| Crystal | Symmetry | Case | measured | Functional | Volume per atom [Å3/atom] |
|---|---|---|---|---|---|
| Eu2SbI | R-3m | - | - | r2SCAN+rVV10 | 36.1 |
| Al3Cs4F13 | P4/mmm | - | - | LDA | 15.0 |
| RhRe3 | P6_3/mmc | - | - | r2SCAN | 14.4 |
| PdCsF5 | Immm | ISPIN = 1 | - | r2SCAN+rVV10 | 18.2 |
| CuTiSi | Pnma | - | - | PBE | 13.9 |
| Ba3Y2Mn4O11 | I4/mmm | - | - | r2SCAN | 13.6 |
| SnPdMg2Pr | I4/mmm | - | - | r2SCAN | 22.9 |
| MgSe | P4_2/mnm | - | - | r2SCAN | 27.4 |
| TlSbS2 | P2_1/c | - | TlSbS2 (P-1): volume = 26.66 Å³/atom (diffraction) | r2SCAN | 27.3 |
| ordered KI0.5Br1.5 | R-3m | - | - | r2SCAN | 42.8 |
| MnSbF7 | Cmcm | - | - | r2SCAN+U | 13.7 |
| cubic RbGeBr3 | - | - | RbGeBr3 (Pna21): volume = 34.80 Å³/atom (diffraction) | rev-vdW-DF2 | 33.1 |
| SiBO3F | R3 | - | - | r2SCAN | 27.8 |
| CdBaAs | C2/m | - | - | r2SCAN | 31.4 |
| Ba6N3Br2Cl | P-3m1 | - | - | r2SCAN+rVV10 | 28.3 |
| GdCs3I6 | R-3 | - | - | PBE | 61.8 |
| CuNb7Zr2 | R-3m | - | - | r2SCAN | 18.3 |
| L12 SnPt3 | - | - | volume = 16.00 Å³/atom (diffraction) | PBE | 16.7 |
| CoSrGe2O6 | P6_3 | - | - | r2SCAN+U | 12.9 |
| HfScN2Cl | P3m1 | - | - | r2SCAN+rVV10 | 15.0 |
| CsCuMnF6 | C2/c | - | - | r2SCAN | 15.6 |
| beta-HfNI | - | - | - | r2SCAN+rVV10 | 20.6 |
| ScGd3O6 | R-3 | - | - | PBE | 14.9 |
| EuSiO3 | Cmc2_1 | - | - | r2SCAN | 14.5 |